DFT results

compound, space group, system, method, remark, result, expt.
Ir4Mg2SrSi4, I-42m, under 5 GPa, DFT-HSE06, -, density of states within about 0.4 eV of the Fermi level 0.314 states/eV per atom, -
Cr4Al11, P-1, +2.4% uniaxial strain along [100], TM, -, density of states within about 0.4 eV of the Fermi level 0.458 states/eV per atom; spin polarisation near the Fermi level -36.59 %; largest spin moment on one atom 1.761 μB, -
In4Au5AgSb4, P-1, under 1.5 GPa, BEEF-vdW, -, density of states within about 0.4 eV of the Fermi level 0.389 states/eV per atom, -
CdPrCsSe3, Cmcm, -, DFT-PBEsol, -, density of states within about 0.4 eV of the Fermi level 0.939 states/eV per atom; spin polarisation near the Fermi level 99.99 %; largest spin moment on one atom 2.034 μB, -
ReTa4Te10, Cm, +1% (001) biaxial strain, DFT (LDA), -, density of states within about 0.4 eV of the Fermi level 0.536 states/eV per atom, -
SrCaPd8Sn4, I422, on the lattice of SrCaNi8Sn4, DFT-r2SCAN, -, density of states within about 0.4 eV of the Fermi level 0.341 states/eV per atom, -
Hf2AlO5, Cmcm, on the lattice of Ti2AlO5, DFT-PBEsol, -, density of states within about 0.4 eV of the Fermi level 0.135 states/eV per atom, -
ordered FeMn2In0.75Ga0.25, Pm-3m, -, r2SCAN-L, -, density of states within about 0.4 eV of the Fermi level 0.794 states/eV per atom; spin polarisation near the Fermi level 11.42 %; largest spin moment on one atom 3.049 μB, -
Si5S6, C2/m, -, DFT-HSE06, -, density of states within about 0.4 eV of the Fermi level 0.238 states/eV per atom, -
WCdMg3O6, R3m, -, DFT (LDA), -, density of states within about 0.4 eV of the Fermi level 0.406 states/eV per atom, -
Pt3Co, Pm-3m, "two-up, two-down spin sequence", MS0, -, density of states within about 0.4 eV of the Fermi level 1.427 states/eV per atom; largest spin moment on one atom 2.290 μB; energy relative to the parallel start 56.74 meV per Co atom, "Pt3Co (Pm-3m): ordered moment 1.64 μB (for Co, polarized neutron diffraction)"
W3VS7Te, P3m1, no spin, DFT (LDA), -, density of states within about 0.4 eV of the Fermi level 0.259 states/eV per atom, -
GaPdBa, P21/c, -, DFT-PBEsol, -, density of states within about 0.4 eV of the Fermi level 0.633 states/eV per atom; shear modulus (Hill average) 12.71 GPa; Young's modulus (Hill average) 33.71 GPa; Poisson's ratio (Hill average) 0.326; longitudinal speed of sound in a polycrystal 2.714 km/s; transverse speed of sound in a polycrystal 1.380 km/s, -
FeCr2S4, Fd-3m, -, optB86b-vdW, not the ground state, density of states within about 0.4 eV of the Fermi level 0.746 states/eV per atom; spin polarisation near the Fermi level -27.76 %; largest spin moment on one atom 2.983 μB, "ordered moment 4.2 μB (for Fe, at 4.2 K, by neutron diffraction, on a powder)"
Rh6NdGe4, P-6m2, under 12 GPa, DFT-PBEsol, -, density of states within about 0.4 eV of the Fermi level 0.386 states/eV per atom, -
Ga5Mn2Sc, I4/mmm, ferromagnetically ordered, DFT-r2SCAN, -, density of states within about 0.4 eV of the Fermi level 0.396 states/eV per atom; spin polarisation near the Fermi level -14.18 %; largest spin moment on one atom 3.049 μB, -
ScSrS2, P4/mmm, -, DFT-r2SCAN, -, density of states within about 0.4 eV of the Fermi level 0.479 states/eV per atom; energy relative to the R-3m order 157.1 meV/atom, -
NaCl-type BiLa, -, -, DFT (LDA), -, density of states within about 0.4 eV of the Fermi level 0.225 states/eV per atom, -
ZnIr3V2, P4/mmm, -, DFT-PBEsol, -, density of states within about 0.4 eV of the Fermi level 0.849 states/eV per atom, -
Fe5VS8, Pm, under 20 GPa, LAK, -, density of states within about 0.4 eV of the Fermi level 0.443 states/eV per atom, -
Zr3Co4Ge2Si2, Immm, -, BLYP, -, density of states within about 0.4 eV of the Fermi level 0.703 states/eV per atom, -
Mn3CoFe2, P2/m, -, AM05, -, density of states within about 0.4 eV of the Fermi level 1.316 states/eV per atom; largest spin moment on one atom 0.978 μB, -
AgTi2, Fmmm, -, DFT-PBEsol, -, density of states within about 0.4 eV of the Fermi level 0.807 states/eV per atom, -
Ag4Y3LaO4, I4mm, "biaxially strained by +2% in the (100) plane, cell otherwise fixed", AM05, -, density of states within about 0.4 eV of the Fermi level 0.260 states/eV per atom, -
Mo3VS7Se, Cm, -3% axial strain along [001] at fixed cross-section, rVV10, -, "density of states within about 0.4 eV of the Fermi level 0.354 states/eV per atom; energy relative to the unstrained cell 10.55 meV/atom; uniaxial stress, positive in tension -6.202 GPa", -
NiCoFe2Ge8, Immm, +1.6% (010) biaxial strain, AM05, -, density of states within about 0.4 eV of the Fermi level 0.407 states/eV per atom; spin polarisation near the Fermi level 18.15 %; largest spin moment on one atom 0.665 μB, -
Ba2FeCu3Ga10, Cm, at 10 GPa, DFT (LDA), -, density of states within about 0.4 eV of the Fermi level 0.360 states/eV per atom, -
ordered Sr0.5Ca0.5MgCu2, P4/mmm, uniaxial [100] strain of +1%, DFT-r2SCAN, -, "density of states within about 0.4 eV of the Fermi level 0.411 states/eV per atom; energy relative to the unstrained cell 0.262 meV/atom; uniaxial stress, positive in tension 0.411 GPa", -
GaTi3Mg2O8, R-3m, -, optPBE-vdW, -, density of states within about 0.4 eV of the Fermi level 0.460 states/eV per atom; spin polarisation near the Fermi level 43.86 %; largest spin moment on one atom 0.740 μB, -
Cr6V7, R-3m, "biaxially strained by +4.5% in the (0001) plane, cell otherwise fixed", DFT-PBEsol, "doubtful: the average over energy may be far from the value at the Fermi level itself, and can even change the other way", density of states within about 0.4 eV of the Fermi level 1.107 states/eV per atom, -
ordered SnS1.25Se0.5Te0.25, P3m1, uniaxial [11-20] strain of -2.25%, HSE06+D3(BJ), -, density of states within about 0.4 eV of the Fermi level 0.100 states/eV per atom, -
Ti2Ta2NiCo6, P3m1, -, DFT (LDA), -, density of states within about 0.4 eV of the Fermi level 0.935 states/eV per atom, -